{"formula": "monoclinic RuFeTe₄", "sg": "P2/m", "xc": "HSE", "calculated widest gap near the Fermi level [eV]": 1.027, "calculated gap between filled and empty levels [eV]": 1.027}
{"formula": "PbPdF4", "sg": "I4/mcm", "xc": "HSE", "calculated widest gap near the Fermi level [eV]": 3.184, "calculated gap between filled and empty levels [eV]": 3.184}
{"formula": "tetragonal Ag₂ZnSnS₄", "sg": "I4̄2m", "case": "Mg replacing Sn (Mg_{Sn}), 1 in 4", "xc": "HSE", "calculated widest gap near the Fermi level [eV]": 0.908, "calculated gap between filled and empty levels [eV]": 0.000, "largest spin moment on one atom [μB]": 0.166}
{"formula": "orthorhombic Ba₂In₂O₅", "case": "Se replacing O (Se_{O}) (site 2 of 3), 1 in 20", "experiment": "Ba2In2O5 (Ima2): optical gap 2.94 eV (at an unstated temperature, by diffuse reflectance spectroscopy, on a polycrystal)", "xc": "HSE", "calculated widest gap near the Fermi level [eV]": 1.977, "calculated gap between filled and empty levels [eV]": 1.977}
{"formula": "monoclinic Ba₂P₇Br", "sg": "P2₁/m", "case": "Se replacing Br (Se_{Br}), 1 in 4", "xc": "HSE", "remark": "doubtful: a missing or small moment may come from starting with too little spin, or none", "calculated widest gap near the Fermi level [eV]": 1.894, "calculated gap between filled and empty levels [eV]": 0.000}
{"formula": "2H-ScCuO₂", "sg": "P6₃/mmc", "case": "Re replacing Sc (Re_{Sc}), 12.5% Re", "experiment": "undoped ScCuO2 (phase not stated): optical gap 3.3 eV", "xc": "DD-r2SCANH", "remark": "doubtful", "calculated widest gap near the Fermi level [eV]": 1.461, "calculated gap between filled and empty levels [eV]": 1.461}
{"formula": "triclinic ZnInGaSe₃Te", "sg": "P1", "case": "neutral Ga on the Te site (Ga_{Te}), 35-atom cell", "xc": "HSE", "remark": "doubtful", "calculated widest gap near the Fermi level [eV]": 0.793}
{"formula": "rhombohedral MgZn₂WO₆", "sg": "R3", "case": "In replacing Zn (In_{Zn}) (3-fold site), 1 in 8", "xc": "vdW-DF2", "remark": "doubtful: the moment doesn't fit the electron count, so bands are partly filled on this k-mesh", "calculated widest gap near the Fermi level [eV]": 2.618, "calculated gap between filled and empty levels [eV]": 0.000}
{"formula": "InGa3PAs3", "sg": "R3m", "xc": "DD-r2SCANH", "calculated widest gap near the Fermi level [eV]": 0.911, "calculated gap between filled and empty levels [eV]": 0.911}
{"formula": "Na2ScSbSe4", "sg": "P2/m", "xc": "GGA-PBEsol", "calculated widest gap near the Fermi level [eV]": 1.203, "calculated gap between filled and empty levels [eV]": 1.203}
{"formula": "orthorhombic Ag₂O₃", "sg": "Fdd2", "xc": "DD-RSH-CAM", "calculated widest gap near the Fermi level [eV]": 2.021, "calculated gap between filled and empty levels [eV]": 2.021}
{"formula": "monoclinic Cd₈S₄SeTe₃", "sg": "Cm", "xc": "r2SCAN+SOC", "calculated widest gap near the Fermi level [eV]": 0.401, "calculated gap between filled and empty levels [eV]": 0.401}
{"formula": "tetragonal Si₇C", "sg": "I4̄2m", "case": "B replacing C (B_{C}), 1 in 8", "xc": "r²SCAN", "calculated widest gap near the Fermi level [eV]": 0.534, "calculated gap between filled and empty levels [eV]": 0.000}
{"formula": "cubic KAg₃ZrSe₄", "sg": "P4̄3m", "case": "Br replacing Se (Br_{Se}), 1 in 16", "xc": "r2SCAN+D3(BJ)-ATM", "calculated widest gap near the Fermi level [eV]": 1.433, "calculated gap between filled and empty levels [eV]": 0.000}
{"formula": "monoclinic ScCuSnS₃", "sg": "P2₁/m", "case": "neutral He interstitial (Heᵢ), 36-atom cell", "xc": "MS0", "remark": "doubtful: the cells may differ in a second way, such as a distortion that only some of them made, so their differences needn't come from the stated change", "calculated widest gap near the Fermi level [eV]": 1.358, "calculated gap between filled and empty levels [eV]": 1.358}
{"formula": "orthorhombic CdZnSSe", "sg": "Pmm2", "case": "Ga replacing Zn (Ga_{Zn}) (site 2 of 3), 1 in 6", "experiment": "Cd0.5Zn0.5S0.5Se0.5 (wurtzite, P63mc): band gap 2.45 eV (film, 300 K, optical transmission)", "xc": "HSE", "calculated widest gap near the Fermi level [eV]": 1.549, "calculated gap between filled and empty levels [eV]": 0.000}
{"formula": "Zn6S3Se2Te", "sg": "Cm", "case": "neutral Te-on-S antisite (site 1 of 3), 36-atom cell", "xc": "r²SCAN", "calculated widest gap near the Fermi level [eV]": 1.578, "calculated gap between filled and empty levels [eV]": 1.578}
{"formula": "Cd3SnSe4", "sg": "I-42m", "xc": "DD-r2SCANH", "calculated widest gap near the Fermi level [eV]": 1.846, "calculated gap between filled and empty levels [eV]": 1.846}
{"formula": "InGa3TeSe3", "sg": "P3m1", "case": "I substituting for Te, 1 in 4", "xc": "r2SCAN+rVV10", "calculated widest gap near the Fermi level [eV]": 0.806, "calculated gap between filled and empty levels [eV]": 0.000}
{"formula": "orthorhombic HgZnTe₂", "sg": "Pmn2₁", "case": "Se replacing Te (Se_{Te}) (next to 3 Hg and 1 Zn), 1 in 16", "xc": "HSE", "calculated widest gap near the Fermi level [eV]": 0.858, "calculated gap between filled and empty levels [eV]": 0.858}
{"formula": "monoclinic GeBiSbTe₄", "sg": "P2", "experiment": "GeBiSbTe4 (trigonal, R-3m): band gap 0.2 eV", "xc": "HISS", "remark": "doubtful", "calculated widest gap near the Fermi level [eV]": 0.435, "calculated gap between filled and empty levels [eV]": 0.435}
{"formula": "Mg2SiO4", "sg": "Cmc21", "case": "Sb substituting for Si, 1 in 6", "experiment": "undoped Mg2SiO4 (forsterite, Pnma): band gap 7.8 eV", "xc": "DD-RSH-CAM", "remark": "doubtful", "calculated widest gap near the Fermi level [eV]": 3.222}
{"formula": "monoclinic In₃GaP₄", "sg": "Pm", "case": "Fe replacing Ga (Fe_{Ga}), 1 in 4", "experiment": "In0.75Ga0.25P (P63mc): band gap 1.6 eV (nanostructure, 10 K, photoluminescence assigned to band-to-band emission)", "xc": "DD-r2SCANH", "calculated widest gap near the Fermi level [eV]": 1.059, "calculated gap between filled and empty levels [eV]": 1.059, "net spin moment of the cell [μB]": 5, "largest spin moment on one atom [μB]": 3.741}
{"formula": "CuPN2", "sg": "I-42d", "xc": "HSE", "calculated widest gap near the Fermi level [eV]": 3.315, "calculated gap between filled and empty levels [eV]": 3.315}
{"formula": "In2Ga2P3As", "sg": "R3m", "xc": "HSE", "calculated widest gap near the Fermi level [eV]": 0.940, "calculated gap between filled and empty levels [eV]": 0.940}
{"formula": "monoclinic H₄CoO₂Br₂", "sg": "C2/m", "case": "neutral Co on the Br site (Co_{Br}), 27-atom cell", "xc": "HSE", "remark": "doubtful", "calculated widest gap near the Fermi level [eV]": 2.160}
{"formula": "beta-Si₃N₄", "sg": "P6₃/m", "case": "Pb replacing Si (Pb_{Si}), 4.17% Pb", "experiment": "undoped Si3N4 (amorphous): band gap 5.0 eV (stoichiometric)", "xc": "AK13", "calculated widest gap near the Fermi level [eV]": 3.342, "calculated gap between filled and empty levels [eV]": 3.342}
{"formula": "MgY2HfO6", "sg": "R3", "case": "S substituting for O (site 1 of 2), 1 in 24", "xc": "DD-RSH-CAM", "calculated widest gap near the Fermi level [eV]": 6.827, "calculated gap between filled and empty levels [eV]": 6.827}
{"formula": "rhombohedral Al₅PAs₂Sb₂", "sg": "R3m", "case": "neutral Al vacancy (V_{Al}) (site 4 of 5), 70-atom cell", "xc": "HSE", "calculated widest gap near the Fermi level [eV]": 0.970, "calculated gap between filled and empty levels [eV]": 0.000, "largest spin moment on one atom [μB]": 0.371}
{"formula": "trigonal Y₂SSeH₂", "sg": "P3̄m1", "case": "neutral Se on the S site (Se_{S}), 54-atom cell", "xc": "r²SCAN", "calculated widest gap near the Fermi level [eV]": 2.405, "calculated gap between filled and empty levels [eV]": 2.405}
{"formula": "ilmenite-type NiTiO₃", "case": "Nb replacing Ti (Nb_{Ti}), 1 in 8", "xc": "HSE", "remark": "not the ground state", "calculated widest gap near the Fermi level [eV]": 3.601, "calculated gap between filled and empty levels [eV]": 0.000, "net spin moment of the cell [μB]": 15, "largest spin moment on one atom [μB]": 1.709}
{"formula": "orthorhombic FrTl₃I₄", "sg": "Cmmm", "case": "Cd replacing Tl (Cd_{Tl}) (site 1 of 2), 1 in 12", "xc": "HSE", "calculated widest gap near the Fermi level [eV]": 1.749, "calculated gap between filled and empty levels [eV]": 0.953, "net spin moment of the cell [μB]": 1, "largest spin moment on one atom [μB]": 0.536}